Calculated properties

NiBr2, sheet, two layers, parallel, Br over a deeper Br by LDA → net magnetic moment 0.67 μB per atom
FeRuCo2Ni2 (Pm), (1,1) superlattice by LDA → net magnetic moment 1.04 μB per atom
Y2MnNiCo2 (Pmma), (1,1) superlattice by RPBE → net magnetic moment 0.49 μB per atom
CuNiMnIn (P4/nmm), 1 + 1 superlattice by revPBE → net magnetic moment 0.97 μB per atom
MoVS2Se2 (P3m1) by LDA (VWN) → net magnetic moment 0.03 μB per atom
cobaltous iodide, nanosheet, 2L, θ = 180°, I atop I by LDA → net magnetic moment 0.34 μB per atom
MnFeCo2Pt2Ni2 (P4mm), 1 + 1 superlattice by PBEsol → net magnetic moment 1.38 μB per atom
FeCoNi (I4mm) by PBEsol → net magnetic moment 1.60 μB per atom [measured: Fe0.3333Co0.3333Ni0.3333 (alloy, Fm-3m): saturation moment per atom = 1.7 μB (5 K, SQUID magnetometry)]
MnFeNi2Ge2 (P-6m2), (2,2) superlattice by optB86b-vdW → net magnetic moment 0.81 μB per atom
Gd2LaYO6 (P3m1), 1 + 1 superlattice by PBE0 → net magnetic moment 1.40 μB per atom
ZrTiCl2F2 (P-6m2), (1,1) superlattice by SCAN (remark: doubtful) → net magnetic moment 0.44 μB per atom
VSSe, sheet, two layers, turned 180°, Se over V by rSCAN → net magnetic moment 0.31 μB per atom
CrSe2, sheet by HSE06 → net magnetic moment 0.78 μB per atom
half-Heusler GdPtBi by PBE → net magnetic moment 2.33 μB per atom [measured: saturation moment per atom = 2.167 μB (single crystal, in a saturating field, 1.4 K, high-field magnetisation)]
MnFeCo (I4mm) by LDA → net magnetic moment 1.82 μB per atom
Cu2Co2N (P4/mmm) by PBE → net magnetic moment 0.58 μB per atom
ZrTiCr2N4 (P4/mmm), (1,1) superlattice by PBEsol → net magnetic moment 0.67 μB per atom
Ta2WCo (Fm-3m) by PBE → net magnetic moment 0.26 μB per atom
Mn3Sn (P6_3/mmc) by r2SCAN → net magnetic moment 2.30 μB per atom
vanadium(IV) telluride, nanosheet, bilayer, 0° twist, Te over deeper-lying Te by PW91 → net magnetic moment 0.29 μB per atom
CoIr (R-3m), (1,1) superlattice by rSCAN (remark: not the ground state) → net magnetic moment 1.29 μB per atom
SrCaCo2O4 (P4/mmm), (1,1) superlattice by PBE → net magnetic moment 0.51 μB per atom
AlFe2 (Fd-3m) by SCAN → net magnetic moment 1.41 μB per atom
stannite Cu2MnSnSe4 (I-42m) by RPBE → net magnetic moment 0.60 μB per atom